{"formula": "MgPb3Hg2Te6", "sg": "C2", "xc": "DFT-r2SCAN", "formation enthalpy [eV/atom]": -0.3}
{"formula": "Ca2NbO4", "sg": "I4/mmm", "xc": "SevenNet-0 (machine-learned potential)", "formation enthalpy [eV/atom]": -2.7}
{"formula": "GaGeSb", "sg": "P-3m1", "xc": "rev-vdW-DF2", "remark": "doubtful: it includes the strain energy of another functional's geometry", "formation enthalpy [eV/atom]": 0.0}
{"formula": "ordered Hg0.75Zn0.25Te", "sg": "Pc, No. 7", "xc": "DFT-PBEsol", "formation enthalpy [eV/atom]": -0.2}
{"formula": "HfPo", "sg": "P63/mmc", "xc": "PBEsol+SOC", "remark": "doubtful: it includes the strain energy of another functional's geometry", "formation enthalpy [eV/atom]": 0.1}
{"formula": "InBPSb", "sg": "P3m1, No. 156", "xc": "SevenNet-0 (machine-learned potential)", "formation enthalpy [eV/atom]": 0.2}
{"formula": "ordered PbS0.5Se0.5", "sg": "R-3m, No. 166", "xc": "revTPSS", "remark": "doubtful: it includes the strain energy of another functional's geometry", "formation enthalpy [eV/atom]": -0.5}
{"formula": "Co6In2SnSb", "sg": "P-6m2, No. 187", "xc": "DFT-r2SCAN", "formation enthalpy [eV/atom]": 0.2}
{"formula": "Co3Fe2Pt", "sg": "P3m1", "xc": "MACE-MPA-0 (machine-learned potential)", "formation enthalpy [eV/atom]": 0.1}
{"formula": "FeAl", "sg": "R-3m", "xc": "RPA@PBEsol", "remark": "not the ground state; doubtful: it includes the strain energy of another functional's geometry", "formation enthalpy [eV/atom]": -0.1, "expt.": "FeAl (B2, Pm-3m): formation enthalpy -50 kJ/mol"}
{"formula": "ordered Sn0.1Ge0.1Si0.8", "sg": "Imm2, No. 44", "xc": "PET-MAD-S 1.6 (machine-learned potential)", "formation enthalpy [eV/atom]": 0.1}
{"formula": "W3Se5Te", "sg": "Cm", "xc": "HSE06+D3(BJ)", "remark": "doubtful: it includes the strain energy of another functional's geometry", "formation enthalpy [eV/atom]": -0.5}
{"formula": "CaLa2RhO6", "sg": "R-3, No. 148", "xc": "vdW-DF-cx", "remark": "doubtful: it includes the strain energy of another functional's geometry", "formation enthalpy [eV/atom]": -2.8}
{"formula": "GeBiSbSe4", "sg": "Pm, No. 6", "case": "Pm order with 67% unlike pairs", "xc": "rev-vdW-DF2", "formation enthalpy [eV/atom]": -0.3}
{"formula": "CsRbSnI6", "sg": "P4_2/mmc, No. 131", "xc": "DFT-PBEsol", "formation enthalpy [eV/atom]": -1.1}
{"formula": "ordered Hf0.5Zr1.5MoSi2", "sg": "Cm, No. 8", "xc": "DFT-HSE06", "remark": "doubtful: it includes the strain energy of another functional's geometry", "formation enthalpy [eV/atom]": -0.9}
{"formula": "UPdBi2", "sg": "P4/nmm", "xc": "BLYP", "remark": "doubtful: it includes the strain energy of another functional's geometry", "formation enthalpy [eV/atom]": -0.1}
{"formula": "Nb6FeBi2", "sg": "P-62m, No. 189", "xc": "OFR2", "remark": "doubtful: it includes the strain energy of another functional's geometry", "formation enthalpy [eV/atom]": 0.1}
{"formula": "TaS2", "sg": "P-6m2, No. 187", "xc": "rev-vdW-DF2", "formation enthalpy [eV/atom]": -1.2, "expt.": "TaS2 (P63/mmc): formation enthalpy -354 kJ/mol (powder, Kubaschewski's thermochemical tables)"}
{"formula": "Fe6SiC2F6", "sg": "P-31m, No. 162", "xc": "rev-vdW-DF2", "remark": "doubtful", "formation enthalpy [eV/atom]": -0.8}
{"formula": "C9H8BrNS", "sg": "P-1, No. 2", "xc": "r2SCAN+D3(BJ)", "remark": "doubtful: it includes the strain energy of another functional's geometry", "formation enthalpy [eV/atom]": 0.0}
{"formula": "Ge6SnSe8", "sg": "R-3, No. 148", "xc": "BEEF-vdW", "remark": "doubtful: it includes the strain energy of another functional's geometry", "formation enthalpy [eV/atom]": -0.2}
{"formula": "CuInTe2", "sg": "Pmn21", "xc": "DFT-r2SCAN", "formation enthalpy [eV/atom]": -0.3, "expt.": "CuInTe2 (I-42d): formation enthalpy -107.1 kJ/mol"}
{"formula": "Nb4Cr2IrRh", "sg": "P4/mmm, No. 123", "xc": "DFT (LDA)", "remark": "doubtful: it includes the strain energy of another functional's geometry", "formation enthalpy [eV/atom]": -0.2}
{"formula": "Ca2SiSe4", "sg": "Cmmm, No. 65", "xc": "DFT-r2SCAN", "formation enthalpy [eV/atom]": -1.3}
{"formula": "Cd3SnHgSe5", "sg": "R3m, No. 160", "xc": "WC", "remark": "doubtful: it includes the strain energy of another functional's geometry", "formation enthalpy [eV/atom]": -0.5}
{"formula": "Ge2Al2S5", "sg": "P-3m1", "xc": "OFR2", "remark": "doubtful: it includes the strain energy of another functional's geometry", "formation enthalpy [eV/atom]": -0.7}
{"formula": "Cu9ZnGa2", "sg": "P4/mmm, No. 123", "xc": "vdW-DF-C09", "remark": "doubtful: it includes the strain energy of another functional's geometry", "formation enthalpy [eV/atom]": -0.1}
{"formula": "La2Pd4In3Si", "sg": "P-4m2, No. 115", "xc": "optB86b-vdW", "remark": "doubtful: it includes the strain energy of another functional's geometry", "formation enthalpy [eV/atom]": -0.7}
{"formula": "NiPtCu6", "sg": "P4/nmm", "xc": "DFT-r2SCAN", "formation enthalpy [eV/atom]": -0.1}
{"formula": "CrIr2", "sg": "C2/m, No. 12", "xc": "MACE-MPA-0 (machine-learned potential)", "formation enthalpy [eV/atom]": -0.2}
{"formula": "SrYAgSe3", "sg": "Cmcm, No. 63", "xc": "DFT (LDA)", "remark": "doubtful: it includes the strain energy of another functional's geometry", "formation enthalpy [eV/atom]": -1.6}